First-principles data

PBEsol predicts that Pb₂CuWO₆ (I4/m) (+3% uniaxial strain along [001]) has a N(E) within ~0.2 eV of EF of 0.131 states/eV per atom, a near-EF spin polarization of 46.24 %, a maximum atom-resolved spin moment of 0.441 Bohr magnetons, an E_strain of 2.921 meV atom⁻¹ and a uniaxial stress σ (positive in tension) of 2.625 GPa. GW (G₀W₀@PBE) predicts that InScN2 (P3m1) (on the lattice of InAlN2) has a calculated energy gap of 2.70 eV. HSE03 gives Ca₂TiVO₆ (P4/mmm) (remark: doubtful) a total magnetic moment per atom of 0.10 Bohr magnetons per atom. PET-MAD-S 1.6 (machine-learned potential) predicts that LaLuAl₂O₆ (R32) (+2.4% biaxial strain in the (0001) plane) has a V/N of 10.8 Å³ per atom. vdW-DF-cx predicts that TaVN₂ (P6̄m2) (remark: doubtful) has a N(E) within ~0.2 eV of EF of 0.083 states/eV per atom. PBE predicts that TiTaRu2 (P4/mmm) has a V/N of 15.2 Å³ per atom. PBE+D3 gives 4H-carborundum (+0.8% uniaxial strain along [1-100]) a calculated energy gap of 2.27 eV. Experiment gives unstrained SiC (4-layer polytype, P63mc) a band gap of 3.27 eV (optical). PBEsol gives Mn2ZnAl (P4/mmm) a N(E) within ~0.2 eV of EF of 0.698 states/eV per atom, an avg. Fermi velocity vF of 3.709 10⁵ m/s, a near-EF spin polarization of -47.57 % and a maximum atom-resolved spin moment of 2.522 Bohr magnetons.